## CCoN2 [P63/mmc, hexagonal], -1% biaxial strain parallel to (0001)
r2SCAN results
volume: 8.7 Å³/atom

## InS [Pnnm, orthorhombic], -3.6% biaxial strain parallel to (100)
vdW-DF2 results
volume: 28.1 Å³/atom
expt.: unstrained InS (Pnnm): volume 23.29 Å³/atom (diffraction)

## Li2O [Fm-3m, cubic], +1% [001] uniaxial strain
PBEsol results
volume: 8.1 Å³/atom
expt.: unstrained Li2O (Fm-3m): volume 8.23 Å³/atom (diffraction)

## Ge11Sn3 [R3m, rhombohedral]
PBEsol results
volume: 25.3 Å³/atom

## beta-MoSi2 [P6222, hexagonal]
r2SCAN+D3(BJ) results
volume: 13.1 Å³/atom
expt.: MoSi2 (I4/mmm): volume 13.42 Å³/atom (diffraction)

## CdHg2S3TeZn [Amm2, orthorhombic]
HSE06 results
volume: 26.5 Å³/atom

## GaI4In2Na [P2/m, monoclinic]
PBEsol results
volume: 36.3 Å³/atom

## SeSn [P21/m, monoclinic]
r2SCAN+rVV10 results
volume: 26.8 Å³/atom
expt.: SeSn (Fm-3m): volume 27.27 Å³/atom (diffraction)

## Ti2AgAl8 [P4/mmm]
PBEsol results
volume: 16.3 Å³/atom

## zinc-blende HgSe [F-43m, cubic], -2% biaxial strain parallel to (110)
PET-OMat-S (machine-learned potential) results
volume: 30.1 Å³/atom
expt.: unstrained HgSe (F-43m): volume 28.07 Å³/atom (diffraction)

## B19 IrW, -1.5% biaxial strain parallel to (010)
PBEsol results
volume: 14.4 Å³/atom
expt.: unstrained IrW (Pmma): volume 14.78 Å³/atom (diffraction)

## Ca6S2Se3 [C2/m, monoclinic]
HSE06 results
volume: 26.9 Å³/atom

## HfZnIn2 [P4/mmm]
optB86b-vdW results
volume: 19.7 Å³/atom

## Al2MgS4 [P-42m, tetragonal]
HSE06 results
volume: 21.9 Å³/atom
expt.: Al2MgS4 (Pnma): volume 19.10 Å³/atom (diffraction)

## reidite (ZrSiO4) [I41/a], at 10 GPa
PET-MAD-S 1.6 (machine-learned potential) results
volume: 9.5 Å³/atom
expt.: ZrSiO4 (I41/a) at ambient pressure: volume 10.09 Å³/atom (diffraction)

## F6IrSn [R-3, rhombohedral]
HSE06 results
remark: doubtful: it relaxed to a cell whose proportions differ from the given one's by over 8%
volume: 15.8 Å³/atom

## AgIn2S2Sb [I-4m2, tetragonal]
PBEsol results
volume: 27.2 Å³/atom

## Ga5As2Sb3 [R3m]
r2SCAN+SOC results
volume: 26.4 Å³/atom

## O2W [Fm-3m, cubic]
PBEsol results
volume: 9.8 Å³/atom
expt.: O2W (P21/c): volume 11.09 Å³/atom (diffraction)

## Y2Sc2CAs2 [I4/mmm]
LDA results
volume: 19.0 Å³/atom

## Ge2Rh2Ti [I4/mmm, tetragonal], +3% biaxial strain parallel to (001)
PBEsol results
volume: 16.2 Å³/atom

## Ge2Pb3Se2Te3 [R3m, rhombohedral]
PBEsol results
volume: 28.4 Å³/atom

## LiAuTe [F-43m]
LDA results
volume: 21.2 Å³/atom

## L21 AlCu2Ti, +1.6% biaxial strain parallel to (001)
LDA results
volume: 13.0 Å³/atom
expt.: unstrained AlCu2Ti (Fm-3m): volume 13.66 Å³/atom (diffraction)

## Br4Cl2CsLiSn [C2, monoclinic]
HSE06 results
volume: 36.6 Å³/atom

## HHf3Sn [Pm-3m, cubic]
BEEF-vdW results
volume: 17.6 Å³/atom

## CsGeO6I [P312]
MS0 results
volume: 16.9 Å³/atom

## Cl2H5N [Imm2, orthorhombic]
PBEsol+D3(BJ) results
volume: 13.1 Å³/atom

## BiInO2S [P4mm]
SevenNet-l3i5 (machine-learned potential) results
volume: 18.6 Å³/atom

## famatinite-type AsCu3Se4
MACE-MPA-0 (machine-learned potential) results
volume: 22.2 Å³/atom

## Li2O3Ti [Cmmm, orthorhombic]
rigid-ion Morse (force field) results
volume: 9.5 Å³/atom
expt.: Li2O3Ti (C2/c): volume 8.86 Å³/atom (diffraction)

## Al5P3Se3 [Pmm2, orthorhombic]
PET-MAD-S 1.6 (machine-learned potential) results
volume: 22.5 Å³/atom